Simulation summary

GGA-PBEsol gives the tin titanium oxide SnTiO$_{3}$ in P2$_{1}$/m a bulk elastic modulus of 44 GPa. As measured, SnTiO3 (R-3) has a bulk modulus of 23 GPa (synchrotron powder diffraction in a diamond anvil cell to 19 GPa).

GGA-PBEsol gives CaHfIrGa intermetallic in F$\bar{4}$3m a bulk elastic modulus of 134 GPa.

GGA-PBEsol gives HfTa$_{2}$Nb$_{2}$ intermetallic in R$\bar{3}$m a bulk elastic modulus of 172 GPa.

GGA-PBEsol gives BNb$_{4}$Si in P4/mcc a bulk elastic modulus of 218 GPa.

GGA-PBEsol predicts that the indium gallium arsenide In$_{4}$GaAs$_{5}$ in I$\bar{4}$ has a bulk elastic modulus of 58 GPa.

PET-OMAD-S (machine-learned potential) gives SnGe4C in Cm a bulk elastic modulus of 78 GPa.

GGA-PBEsol predicts that tetragonal yttrium pyrogermanate has a bulk elastic modulus of 144 GPa.

MACE-MPA-0 (machine-learned potential) predicts that V$_{3}$Mo$_{3}$Al intermetallic in P$\bar{1}$ has a bulk elastic modulus of 226 GPa.

SevenNet-l3i5 (machine-learned potential) gives the scandium aluminum niobium oxide Sc$_{2}$AlNbO$_{7}$ in Cm a bulk elastic modulus of 125 GPa.

GGA-PBEsol predicts that TiPd$_{2}$Zn intermetallic in I4/mmm has a bulk elastic modulus of 179 GPa.

GGA-PBEsol predicts that the yttrium scandium indium nitride YSc$_{3}$In$_{4}$N$_{8}$ in R3m has a bulk elastic modulus of 189 GPa.

PET-OMat-S (machine-learned potential) predicts that the ytterbium silicide Yb$_{5}$Si$_{3}$ in P6$_{3}$/mcm has a bulk elastic modulus of 79 GPa.

PET-MAD-S 1.6 (machine-learned potential) gives AgCuZn$_{2}$ intermetallic in I$\bar{4}$m2 a bulk elastic modulus of 102 GPa.

PET-OMat-S (machine-learned potential) predicts that SrLa3Zn2 in P4/mmm has a bulk elastic modulus of 27 GPa.

PET-OMAD-S (machine-learned potential) predicts that La$_{2}$PtSn$_{2}$ intermetallic in C2/m has a bulk elastic modulus of 73 GPa.

GGA-PBEsol gives ZrNb$_{4}$Mn$_{5}$ intermetallic in P4/mmm a bulk elastic modulus of 221 GPa.

r2SCAN meta-GGA predicts that Ba$_{2}$STe in Pmmn has a bulk elastic modulus of 37 GPa.

MACE-MPA-0 (machine-learned potential) gives Al$_{3}$AsGaSb$_{3}$ in P3m1 a bulk elastic modulus of 53 GPa.

BEEF-vdW gives chalcopyrite AgInS2 in I-42d a bulk elastic modulus of 47 GPa. Experiment gives AgInS2 (I-42d) a bulk modulus of 54.1 GPa (chalcopyrite).

PET-OMAD-S (machine-learned potential) predicts that AuBr$_{2}$ClK$_{3}$Rb in Pm has a bulk elastic modulus of 15 GPa.

PET-OMat-S (machine-learned potential) gives the cesium manganese indium chloride CsMnInCl$_{6}$ in P312 a bulk elastic modulus of 15 GPa.

SevenNet-l3i5+D3(BJ) (machine-learned potential) predicts that In4Al4AsP5Sb2 in P1 has a bulk elastic modulus of 63 GPa.

SevenNet-0 (machine-learned potential) predicts that Y$_{3}$NiPtAg$_{3}$ intermetallic in P$\bar{6}$2c has a bulk elastic modulus of 81 GPa.

r2SCAN meta-GGA predicts that Co6Fe3Al2In in Immm has a bulk elastic modulus of 185 GPa.

EAM (force field) predicts that Co$_{4}$Ni$_{3}$ intermetallic in Immm has a bulk elastic modulus of 240 GPa.

GGA-PBEsol predicts that Ti3MoGa2 in P4/mmm has a bulk elastic modulus of 143 GPa.

GGA-PBEsol gives LaYAg$_{2}$ intermetallic in Fm$\bar{3}$m a bulk elastic modulus of 65 GPa.

GGA-PBEsol predicts that O$_{6}$SbTeTl in P312 has a bulk elastic modulus of 57 GPa.

GGA-PBEsol predicts that MnFeCo$_{4}$Ni$_{4}$ intermetallic in Pmm2 (remark: doubtful) has a bulk elastic modulus of 222 GPa.

GGA-PBEsol gives the cesium sodium platinum arsenide CsNaPtAs$_{2}$ in Cmcm a bulk elastic modulus of 26 GPa.

rVV10 predicts that Hf$_{3}$PtS$_{4}$Te$_{4}$ in P2/m has a bulk elastic modulus of 27 GPa.

PET-OMat-S (machine-learned potential) gives SrPd$_{4}$In$_{6}$ intermetallic in I$\bar{4}$2m a bulk elastic modulus of 72 GPa.